Calculated properties

Cu2ZrSe3 [C2/m] | r²SCAN | highest principal lattice thermal conductivity (LTC) at room temperature from an r2SCAN phonon BTE calculation: 1.77 W/m·K
NiIrSi [Pnma] | LDA | calculated energy band gap: 0.00 eV
LaCu3S3 [R-3] | r²SCAN | total magnetic moment per atom: 0.00 μB/atom
Hf3Ni3Sb4 [I-43d], (211) surface, no spin | r²SCAN (remark: may be polar) | surface energy per unit area: 1.35 J m-2
BiRu2O6(10-12) surface [P-31m] | r²SCAN | surface energy per unit area: 0.90 J m-2
CuS2Br6(11-3) surface [P-1] | r²SCAN+rVV10 | work function φ: 5.74 eV
Sc2TeS2 [P-3m1] | HSE06+D3 | atomic volume: 21.7 Å3/atom
Sc2TiO5 [Pnma] | r²SCAN | B0: 214 GPa
wurtz-kesterite Cu2ZnSiS4 | r²SCAN | κ_lat along the a axis at room temperature from the phonon Boltzmann equation in r2SCAN: 6.74 W/m·K | κL along b at room temperature (r2SCAN, phonon BTE): 5.77 W/m·K | κL,c(300 K) from DFT (r2SCAN) + phonon BTE: 6.18 W/m·K | phonon mean free path at which the normalized cumulative κL reaches 0.5 (BTE with r2SCAN, T = 300 K): 184.2 nm | directionally averaged lattice thermal conductivity κl at room temperature for a monoisotopic composition (Peierls–Boltzmann equation, r2SCAN): 6.18 W/m·K | four-phonon scattering fraction for heat-carrying modes at room temperature from the Boltzmann transport equation with r2SCAN: 12.0 %
Ti4TaOs [C2/m], (201) surface | r²SCAN | surface energy per unit area: 2.41 J m-2
Er2Be2SiO7 [P-42_1m] | r²SCANh | volumetric mass density: 6.68 g/cm^3 | decomposition energy ΔEd (compound minus competing phases): -13 meV/atom
Er3B5O12 [Pmna] | HSE06 (remark: 4f levels left out) | calculated Eg^dir: 7.19 eV | bandgap calculated with spin–orbit coupling (SOC): 7.09 eV
Mg4HgS5 [R-3m] | HSE06 | calculated Eg^dir: 2.28 eV
CuBS2 [I-42d] | r²SCAN | κ_lat along the a axis at room temperature from the phonon Boltzmann equation in r2SCAN: 10.98 W/m·K | κL along b at room temperature (r2SCAN, phonon BTE): 10.98 W/m·K | κL,c(300 K) from DFT (r2SCAN) + phonon BTE: 12.83 W/m·K | phonon mean free path at which the normalized cumulative κL reaches 0.5 (BTE with r2SCAN, T = 300 K): 221.4 nm | directionally averaged lattice thermal conductivity κl at room temperature for a monoisotopic composition (Peierls–Boltzmann equation, r2SCAN): 11.76 W/m·K | four-phonon scattering fraction for heat-carrying modes at room temperature from the Boltzmann transport equation with r2SCAN: 8.0 %
SrAg2SnS4 [I222] | Boltzmann equation in the hybrid HSE06 | avg. phonon linewidth/frequency (300 K, BTE, HSE06): 13.42 %
Ga3O3N [R-3m] | HSE06 | maximum directional lattice thermal conductivity κ_lat at room temperature (BTE with HSE06 force constants): 14.77 W/m·K
MnCo5Al4 [R-3m] | r²SCAN | volumetric mass density: 6.66 g/cm^3 | decomposition energy ΔEd (compound minus competing phases): 12 meV/atom | atomisation energy per atom: 4.58 eV atom⁻¹ | DOS(EF): 0.46 per eV per atom
NiFe2O4 [P4122] | r²SCAN+U | formation energy per atom: -1.60 eV atom⁻¹; vs experiment: NiFe2O4 (trevorite, Fd-3m): formation enthalpy -258.1 kcal/mol, or -1.599 eV/atom
Pt3Cu4Zn [Immm] | r²SCAN | formation energy per atom: -0.26 eV atom⁻¹
Sc5SbTe5 [C2/m] | r²SCAN | atomic volume: 27.4 Å3/atom
tetragonal perovskite PbVO3 | r²SCAN | G: 45 GPa | Young modulus: 109 GPa
Cd2Sn2As3P [C2] | r²SCAN+rVV10 | highest principal lattice thermal conductivity (LTC) at room temperature from an r2SCAN phonon BTE calculation: 8.62 W/m·K | gain in phonon thermal conductivity at room temperature on removing isotope scattering (r2SCAN with a dispersion correction): 1.5 %
LiVO3 [R-3] | HSE06 | calculated energy band gap: 4.08 eV; vs experiment: LiVO3 (C2/c): band gap 3.1 eV (powder, 295 K, diffuse reflectance)
Cd2SeS [Pna2_1], temperature: 600, bands: hse06, carriers: electrons, doping: 19 | AMSET without the carriers' screening of phonons (r²SCAN's bands fitted to HSE06's, with spin-orbit coupling) | AMSET electron drift mobility at T = 600 K: 107 cm²/(V s) | μe (AMSET, 600 K, second-best axis): 104 cm²/(V s) | relative contribution of polar optical phonons to electron scattering in the pure crystal at 600 K: 96 % | Fröhlich scattering rate for electrons in the pristine material at 600 K: 99.8 per ps | AMSET carrier mobility at an n-type doping level of 10¹⁹ cm⁻³ and T = 600 K: 82 cm²/(V s) | electrical conductivity σ calculated with AMSET for 10¹⁹ cm⁻³ electron doping at 600 K: 132 S/cm